DFT results

Q: What does r2SCAN meta-GGA give for SrO2 (strontium peroxide) in No. 15?
A: The volume is 15 Å³/atom.
Experiment gives SrO2 (I4/mmm) a volume of 13.76 Å³/atom (diffraction).

Task: estimate the r2SCAN meta-GGA result for BaNi2P2 in I4/mmm.
Answer: volume 18 Å³/atom

Q: What does DFT (PBEsol) give for TiTaMn2 in No. 225?
A: The volume is 13 Å³/atom.

Q: What does r2SCAN meta-GGA give for Cu4IrO4 in No. 25?
A: The volume is 11 Å³/atom.